Computed values

According to r²SCAN+D3(BJ), Ag3Al2GaO6 (space group C2/m) has an E_f of -1.9 eV/atom.

According to AM05, zinc-blende boron phosphide (+1.5% shear deformation between [110] and [001]) has an energy relative to the unstrained structure of 1.512 meV/atom and a shear stress component of 2.739 GPa.

At the DFT-HSE06 level, Ti2GaC (space group R3m) shows a cell volume per atom of 14 Å^3/atom.

According to DFT-r2SCAN, Mg2Cd2HgTe5 (space group R3m) has an E_f of -0.7 eV/atom.

At the CHGNet 0.3.0 (machine-learned potential) level, Hf3ZrTi2Au3Cu3 (space group Cmm2) (+1.2% uniaxial strain along [001]) (remark: without LO-TO splitting) shows a highest optical phonon frequency at Γ of 182 cm^-1.

According to r²SCAN+D3(BJ)-ATM, Na₂MgSiS₄ (space group I4̄2m, No. 121) has a low-frequency dielectric constant of 11.

According to r²SCAN+rVV10, InGaTe2 (space group P4/mmm) (at 3 GPa) (remark: doubtful) has a ⟨vF⟩ of 8.276 10⁵ m/s.

According to DFT (LDA), HfZrTi₂S₈ (space group P3m1, No. 156) (under uniaxial strain of -2% in the [112̄0] direction) has a cell volume per atom of 19 Å^3/atom.

According to DFT-PBEsol, Be₂HgZnTe₄ (space group P3m1, No. 156) has a θD from the mean sound velocity of 220.0 K.

According to mBEEF, CuGaO2 (space group I-42d) has a calculated bandgap of 0.0 eV. Experimentally, CuGaO2 (Pna21) has a band gap of 1.47 eV (powder, diffuse reflectance absorption edge).

According to HISS, Ba₂Ag₂PAs (space group Amm2, No. 38) has a calculated bandgap of 1.0 eV.

At the OFR2 level, Zn₂SnTe₂Se₂ (space group P2, No. 3) shows a ΔE_mix vs. P4̄2m Zn₂SnSe₄ and P4̄2m Zn₂SnTe₄ of 16.32 meV/atom.

At the OFR2 level, Bi₂SeSTe (space group Cm, No. 8) (remark: doubtful: it includes the strain energy of another functional's geometry) shows a ΔE_mix vs. R3̄m Bi₂Se₂Te and R3̄m Bi₂S₂Te of 0.433 meV/atom.

According to HISS, ZrPtSTe₃ (space group Pm, No. 6) has a calculated bandgap of 0.0 eV.

At the DFT-r2SCAN level, InGa₃Sb₂As₂ (space group Pmm2, No. 25) shows a cell volume per atom of 27 Å^3/atom.

According to DFT-HSE06, In₂Ga₃P₄As (space group R3m, No. 160) has a cell volume per atom of 23 Å^3/atom.

According to rev-vdW-DF2, CdI2-type magnesium chloride (remark: without LO-TO splitting) has a highest optical phonon frequency at Γ of 341 cm^-1.

According to DFT-r2SCAN, copper aluminum diselenide (space group P4₂/m, No. 84) (remark: without LO-TO splitting) has a highest optical phonon frequency at Γ of 436 cm^-1.

At the rigid-ion Morse (force field) level, Ca4Sc6O13 (space group I-43m) shows a minimum optical phonon frequency ω_min at the Γ point (imaginary modes negative) of 40.03 cm^-1.

According to DFT-r2SCAN, Ga5N4Sb (space group R3m) (remark: without LO-TO splitting) has a highest optical phonon frequency at Γ of 715 cm^-1.

At the DFT-r2SCAN level, RbCdSbBr₃Cl₃ (space group P1, No. 1) (under uniaxial strain of +1.6% in the [100] direction) shows a minimum optical phonon frequency ω_min at the Γ point (imaginary modes negative) of 23.95 cm^-1, a relative permittivity εr (electronic contribution, averaged over directions) of 3.239 and a static refractive index n(0) averaged over directions of 1.800.

According to DFT-PBEsol, boron arsenide (space group R3̄m, No. 166) has a calculated Eg^dir of 1.907 eV. When BAs (zinc blende, F-43m) is measured, the smallest direct gap is 4.12 eV (300 K, spectroscopic ellipsometry).

At the DFT-PBEsol level, ordered In₀.₂Al₀.₈Sb (space group Cm, No. 8) shows a bulk modulus B of 51 GPa.

According to MS1, Cs₂PdSe₂ (space group Immm, No. 71) has a harmonic average of the effective mass of holes over crystal directions of 1.411 m0.